First-principles data

Task: estimate the r2SCAN result for Fe3GaAs (P-6m2).
Answer: largest atomic moment 2.80 μB, magnetisation 1.21 T, size of the spin polarisation at Fermi level 30 % and lead of parallel spins over the best other order 9 meV per magnetic atom

Task: estimate the r2SCAN result for BaLaCoO4 (I4mm).
Answer: energy of formation -2.62 eV per atom

Q: What does r2SCAN give for LuPaO4 (P4/mmm)?
A: The net moment is 0.00 μB per atom.

Task: estimate the r²SCAN+U+rVV10 result for Bi2MnFeO6 (Pc).
Answer: largest atomic moment 3.88 μB, magnetisation 0.00 T and lead of parallel spins over the best other order -60 meV per magnetic atom

Q: What does r2SCAN give for LuUIr2 (Fm-3m)?
A: The energy of formation is -0.73 eV per atom.

Q: What does r2SCAN give for K3OCl (Cmcm)?
A: The volume is 26.3 Å³ per atom.

Task: estimate the r²SCAN+U result for FeGaO3 (P63/mmc).
Answer: energy of formation -1.82 eV per atom

Task: estimate the r²SCAN+rVV10 result for Rb2K4SbP (R-3m).
Answer: net moment 0.00 μB per atom

Q: What does r2SCAN give for RbNa2NbO4 (I-42m)?
A: The density is 3.57 g/cm³, the energy above competing phases is 20 meV/atom and the cohesive energy is 4.98 eV/atom.

Task: estimate the PBEsol+DMFT at 600 K, paramagnetic result for KAgCoTe2 (Cccm) (double counting: following, kelvin: 600).
Answer: gap of the paramagnet by DMFT 1.6 eV, paramagnet's largest lasting local moment along one axis by DMFT 2.8 μB and largest instantaneous local moment along one axis by DMFT 2.84 μB

Q: What does HSE06 give for MnCrTe2I (Pnma)?
A: The band gap by HSE06 is 0.51 eV.

Task: estimate the the Hubbard-I limit (on PBEsol, with multiplets scaled to measurement) result for EuIrAl2 (Cmcm).
Answer: f ion's valence in the Hubbard-I limit 2

In the lab, AuZn (Pm-3m) shows a volume of 15.58 Å³/atom (diffraction).
Q: What does r2SCAN give for B2 AuZn (Pm-3m)?
A: The volume is 15.6 Å³ per atom.

When ErVO4 (I41/amd) is measured, the volume is 13.17 Å³/atom (diffraction).
Task: estimate the r2SCAN result for zircon-type ErVO4.
Answer: volume 12.9 Å³ per atom

Task: estimate the r²SCAN+U result for MnH2P2O5 (C2).
Answer: net moment 0.00 μB per atom

Task: estimate the r²SCAN+rVV10 result for Tl2HgO2 (R-3m).
Answer: density 9.49 g/cm³, energy above competing phases 47 meV/atom and cohesive energy 2.82 eV/atom

Task: estimate the r²SCAN+U result for CuMnF4 (Pc).
Answer: density 4.42 g/cm³ and energy above competing phases 14 meV/atom

Measurements on CsTaCl6 (phase not stated) find a formation enthalpy of -1410 kJ/mol (single crystal, 298 K).
Q: What does r²SCAN+rVV10 give for CsTaCl6 (C2/c)?
A: The energy of formation is -1.93 eV per atom.

Task: estimate the PBE result for MnIn2O4 (Fd-3m).
Answer: largest atomic moment 3.98 μB, magnetisation 0.00 T and lead of parallel spins over the best other order -23 meV per magnetic atom

Task: estimate the r²SCAN+rVV10 result for PON (Pca21).
Answer: net moment 0.00 μB per atom

Task: estimate the r2SCAN result for Rb2OsNbO6 (P-6m2).
Answer: volume 14.4 Å³ per atom

In the lab, YBi2O4I (P4/mmm) shows a volume of 18.14 Å³/atom (diffraction).
Q: What does PBE give for YBi2O4I (P4/mmm)?
A: The volume is 18.9 Å³ per atom.

Q: What does HSE06 give for K2CrO3 (Cmcm)?
A: The calculated least direct gap is 3.14 eV.

Q: What does PBE give for TaNiB (P-62m)?
A: The net moment is 0.00 μB per atom.